SeBr2Cl2 (I-42m) | r²SCAN+rVV10 with independent particles and HSE06's gap | IPA optical dielectric constant: 5.39 | Abbe's number: 9.2 | polarization-dependent absorption edge shift: 0.07 eV | absorption coefficient at 589 nm: 0.00 per μm
CsRb₂LuF₆ (P2₁/c) | r²SCAN | density: 4.65 g cm⁻³ | formation energy with respect to competing phases: 6 meV/atom | cohesive energy: 4.73 eV/atom
HoCu₃Br₆ (R3) | r²SCAN (remark: without LO-TO splitting) | top zone-centre optical mode: 234 cm-1
CsHBr₂ (Immm) | r²SCAN+rVV10 | density: 3.28 g cm⁻³ | formation energy with respect to competing phases: 26 meV/atom | cohesive energy: 2.69 eV/atom
NaBiF₆ (R-3) | r²SCAN, of the electrons alone, at long wavelengths | refr. index: 1.442 | optical anisotropy Δn: 0.011
CdHSI (Pmn2₁) | HSE | calculated E_g (direct): 2.45 eV
ZnGeClF3 (Pmn21) | r²SCAN+D4 | atomic volume: 19 Å3/atom
CaBiBr₂ (R-3m) | rev-vdW-DF2 | net spin moment: 0.0 μB per atom
NaAlSeS (Pna2₁) | r²SCAN, of the electrons alone, at long wavelengths | optical anisotropy Δn: 0.052 | refr. index: 1.996
Mg₃ZnTe₄ (I-42m) | r²SCAN | density: 4.15 g cm⁻³ | formation energy with respect to competing phases: 12 meV/atom | cohesive energy: 2.89 eV/atom
NiTa2S5 (Cmcm) | r²SCAN+rVV10 | plasma frequency anisotropy ω_p,max/ω_p,mid: 2.4
NbBO4 (I41/amd) | r²SCAN+rVV10 | atomic volume: 9 Å3/atom [experiment: volume 8.81 Å³/atom (diffraction)]
D019 Ni₃Sn | r²SCAN | electron group velocity at the Fermi surface: 3.93 10⁵ m/s
NiP₈ (C2/m) | r²SCAN+rVV10 | formation enthalpy: -0.1 eV/atom
LaLuMg₂ (Fm-3m) | r²SCAN | atomic volume: 29 Å3/atom
ZrZnGe (I4/mmm) | r²SCAN | intrinsic resistivity at 300 K: 29 μΩ cm
Na₂CeO₃ (C2/m) | r²SCAN+rVV10 | density: 4.62 g cm⁻³ | formation energy with respect to competing phases: -74 meV/atom | cohesive energy: 5.23 eV/atom
TaSeS₂ (P2₁/m) | vdW-DF3-opt2 | atomic volume: 20 Å3/atom
NaHgPO₄ (Cmcm) | r²SCAN | formation enthalpy: -1.9 eV/atom
Rb₃Ta₃V₂O₁₄ (P31m) | r²SCAN | net spin moment: 0.0 μB per atom
ScIrAl (Cmcm) | r²SCAN | density: 8.52 g cm⁻³ | cohesive energy: 5.90 eV/atom | density of states at the Fermi level: 0.595 per eV per atom
LiZrPt2 (Fm-3m) | r²SCAN, from the Fermi surface | average Drude plasma frequency: 7.05 eV
VRuP (Pnma) | r²SCAN | calculated VBM–CBM gap: 0.0 eV
KPH₂S₄ (P2₁) | r²SCAN+rVV10 | atomic volume: 22 Å3/atom